According to PBEsol, K2H6GeO6 (R-3, No. 148) (cell parameters taken from K2H6PbO6) (remark: doubtful: it relaxed to a cell whose proportions differ from the given one's by over 8%) has a theoretical smallest direct gap of 3.890 eV.
At the HSE06+D3(BJ) level, CdSn3O4 (Amm2, No. 38) (+2% biaxial strain parallel to (001), zero out-of-plane strain) (remark: doubtful) shows a theoretical smallest direct gap of 1.954 eV.
According to rVV10, N (P63/mmc) (at 1.5 GPa) has a theoretical smallest direct gap of 6.189 eV. In the lab, N2 (Pa-3) shows an optical gap of 8.5 eV (film, 6 K, VUV absorption).
At the HSE06 level, Sr5MgS6 (C2/m) shows a theoretical smallest direct gap of 4.024 eV.
According to LDA, M'-type yttrium tantalate (-1.5% (010) biaxial strain) has a theoretical smallest direct gap of 4.359 eV. As measured, unstrained YTaO4 (C2/c) has an optical gap of 5.0 eV (single crystal, absorption edge from Tauc plots of polarized transmittance).
At the r2SCAN level, SrGeF (R-3m, No. 166) shows a theoretical smallest direct gap of 0.735 eV.
At the DD-RSH-CAM+SOC level, Cs2NbOF5 (I4mm, No. 107) shows a theoretical smallest direct gap of 9.844 eV.
At the evGW0@r²SCAN level, KY2BiO6 (R3) (at 8 GPa) shows a theoretical smallest direct gap of 4.099 eV.
According to evGW0@r²SCAN, CaY2SnO6 (R3) (+1.5% biaxial strain in the (10-10) plane) has a theoretical smallest direct gap of 5.850 eV.
According to revTPSS, Al3BP4 (P-4m2, No. 115) has a theoretical smallest direct gap of 0.976 eV.
According to r2SCAN, InAlN2 (R3m, No. 160) (+3% (10-10) biaxial strain) has a theoretical smallest direct gap of 0.865 eV. When Al0.5In0.5N (alloy, wurtzite, P63mc) is measured, the optical gap is 2.56 eV (film, sputtered on sapphire, degenerate n-type 10^20-10^21 cm-3, Burstein-Moss shifted).
At the SCAN0 level, KSbSe2 (R-3m, No. 166) shows a theoretical smallest direct gap of 2.429 eV.
At the PBE0-1/3 level, BaB2ZrS3O3 (P1) shows a theoretical smallest direct gap of 4.896 eV, a shear modulus (Hill average) of 28.74 GPa, a Young's modulus (Hill average) of 73.32 GPa, a Poisson's ratio (Hill average) of 0.276, a longitudinal speed of sound in a polycrystal of 5.019 km/s and a transverse speed of sound in a polycrystal of 2.794 km/s.
At the LDA level, Mg2CdZn2Se5 (I-4m2, No. 119) shows a theoretical smallest direct gap of 1.372 eV.
At the M11 level, BaSrScSbO6 (Cm, No. 8) shows a theoretical smallest direct gap of 11.36 eV.
According to DD-PBE0, CdI2-type hafnium diselenide (+1.6% [1-100] uniaxial strain) has a theoretical smallest direct gap of 1.948 eV. As measured, unstrained HfSe2 (1T, P-3m1) has a smallest direct gap of 2.02 eV (reflectivity).